Calculated properties

LiPdV₂ [P4/mmm]; r²SCAN (remark: doubtful: the cell is unstable against strain in DFT); elastic constant C11: 120.9 GPa; elastic constant C12: 187.8 GPa; elastic constant C13: 103.3 GPa; elastic constant C33: 211.3 GPa; elastic constant C44: 65.16 GPa
Cl₂FLa [P6₃/mmc], +1.6% biaxial strain parallel to (0001), zero out-of-plane strain; rev-vdW-DF2 (remark: doubtful: two programs disagree under rev-vdW-DF2); computed band gap: 4.24 eV
Ni₄Ti₃ [I4/mmm]; GGA-PBEsol; volume: 12.7 Å³ per atom; vs experiment: Ni4Ti3 (R-3): volume = 13.23 Å³/atom (diffraction)
C₂N₂Se [Cmce], at a pressure of 4 GPa; HISS; computed smallest direct gap: 4.825 eV
cubic LaMn₇O₁₂; GGA-PBEsol; volume: 10.1 Å³ per atom
NaInAsH [P63mc]; GGA-PBEsol; formation energy: -0.24 eV per atom
Au₆La₂Tl [P3̄m1]; GGA-PBEsol; lowest optical phonon at the zone centre (negative if imaginary): 17.32 cm⁻¹
Ge₂Ni₂PtTi [P4mm]; PBEsol+SOC; density of states within about 0.2 eV of the Fermi level: 1.072 states/eV per atom
Hf₂PtSe₁₀Zr₂ [P3m1]; HSE; computed band gap: 0.66 eV
Mo₃Nb [P2₁/m]; DFT-LDA; density of states within about 0.2 eV of the Fermi level: 0.765 states/eV per atom
dimanganese trioxide [R3̄], biaxial ε_∥ = -1%, (0001) plane; GGA-PBEsol; volume: 9.5 Å³ per atom; vs experiment: unstrained Mn2O3 (R-3): volume = 9.87 Å³/atom (diffraction)
magnesium metasilicate post-perovskite [Cmcm], -3% biaxial strain parallel to (001), zero out-of-plane strain; GGA-PBEsol; median energy of the optical transitions: 13.63 eV; energy relative to the unstrained cell: 28.25 meV/atom; mean in-plane stress, positive in tension: -19.22 GPa
BGa₂N₃ [Imm2]; G0W0+BSE; refractive index at 589 nm with excitons: 2.386
Ca3In2O6 [I4/mmm], at 12 GPa; HSE; reflectance at 589 nm: 9.819 %; refractive index at 589 nm: 1.913; extinction coefficient at 589 nm: 0.000; refractive index at 193 nm: 2.280; extinction coefficient at 193 nm: 0.305
CrNa₃O₄ [I4̄2m]; HSE; magnetic moment: 0.12 μB per atom
K₃NaS₂Se₂Zr [Cmm2]; HSE; computed smallest direct gap: 3.424 eV; median energy of the optical transitions: 6.454 eV